| compound | space group | case | method | remark | result | experiment |
|---|---|---|---|---|---|---|
| CaLi9Co2 | P6/mmm | - | LDA | doubtful: it includes the strain energy of another functional's geometry | formation energy 0.3 eV per atom | - |
| Ni4Pt2Fe | R-3m | (0001)-plane biaxial strain: -2.4% | PBE | - | volume 12 Å³ per atom | - |
| PbGe2Se3 | P-3m1 | - | r²SCAN | - | lowest optical phonon at the zone centre (negative if imaginary) -90.57 cm⁻¹ | - |
| Re2YSiC | Cmcm | +1.5% axial strain in the [100] direction | PBEsol | - | longest distance from C to its first shell of neighbours 1.929 Å; mean transverse strain -0.454 % | - |
| Ti4CN3 | C2/m | - | LDA | doubtful: it includes the strain energy of another functional's geometry | formation energy -1.9 eV per atom | - |
| HfS2 | Fd-3m | (111) biaxial strain, ε_∥ = +2%, ε_⊥ = 0 | PBE | - | mean electron effective mass 0.35 electron masses | - |
| GaLuO3 | C2/m | - | PBE | - | theoretical band gap 2.9 eV | - |
| rhombohedral Bi | R-3m | - | PBE | - | volume 37 Å³ per atom | volume = 34.99 Å³/atom (4 K, diffraction) |
| Ir2BaB2 | I4/mmm | at the lattice parameters of BaIr2P2 | PBE | - | density of states within about 0.2 eV of the Fermi level 0.323 states/eV per atom | - |
| SrTiO2 | R3m | - | PBEsol | doubtful | formation energy -2.3 eV per atom | - |
| Hf3VCN3 | Amm2 | - | WC | - | density of states within about 0.2 eV of the Fermi level 0.378 states/eV per atom; spin polarisation near the Fermi level 10.64 %; largest spin moment on one atom 0.740 μB | - |
| infinite-layer FeSrO2 | - | (001)-layered antiferromagnetic order | PBE | - | volume 14 Å³ per atom | FeSrO2 (P4/mmm): volume = 13.84 Å³/atom (diffraction) |